crystal & symmetry & functional & remark & result & experimental value \\
\hline
SiCH2Br2 & No. 46 & r²SCAN+rVV10 & - & volume 18.7 Å³/atom & - \\
SSeTa & No. 160 & r2SCAN & the magnetic order is undecided & net moment 0.09 μB/atom & - \\
alpha-Na2O4U & - & r2SCAN & - & density 5.97 g/cm³ & Na2O4U (orthorhombic, Fmmm): density = 5.51 g/cm³ \\
ThAuSi & P-6m2 & r²SCAN+rVV10 & - & width of the hyperbolic range of photon energy 0.00 eV; chroma C* 3; lightness L* 73; redness a* -2; yellowness b* 1; least plasma energy over polarisations 3.34 eV & - \\
ClScTe & No. 59 & r²SCAN with spin-orbit coupling & - & band gap by r2SCAN with spin-orbit coupling 0.61 eV; topological band gap by r2SCAN 0.00 eV & - \\
CuFeSe2 & No. 122 & r2SCAN & - & mean electron mass 1.88 m_e & - \\
SbTe2Th & No. 38 & rev-vdW-DF2 & - & net moment 0.00 μB/atom & - \\
SrAlSi & P-6m2 & PBEsol & - & rise of pressure for each kelvin at fixed volume and 300 K by PBEsol 2.13 MPa/K & - \\
Sr2YH7 & Immm & rev-vdW-DF2 & - & energy of formation -0.60 eV/atom & - \\
Ga2Li2Pt & No. 166 & r2SCAN & - & density 8.23 g/cm³; energy above competing phases -32 meV/atom; cohesive energy 3.57 eV/atom; states at Fermi level 0.24 per eV per atom & - \\
InAlP2S8 & P222 & rev-vdW-DF2 & - & energy of formation -0.43 eV/atom & - \\
half-Heusler AlLiSn & - & r2SCAN & - & density 3.85 g/cm³; energy above competing phases -12 meV/atom; cohesive energy 3.04 eV/atom & - \\
costibite (CoSSb) & - & PBE & - & volume 17.2 Å³/atom & volume = 17.15 Å³/atom (diffraction) \\
AlInSr & No. 62 & r²SCAN, from the optical spectrum & - & plasma energy of the free electrons 2.57 eV & - \\
LiRhSnTi & No. 216 & HSE06 & - & calculated band gap 1.62 eV & - \\
F3Sn & No. 139 & an independent-particle absorption spectrum (r²SCAN, shifted to HSE06's gap) & - & birefringence at 589 nm 0.218; refractive index at 589 nm 1.72; calculated height of the onset of absorption above the band gap 2.17 eV & - \\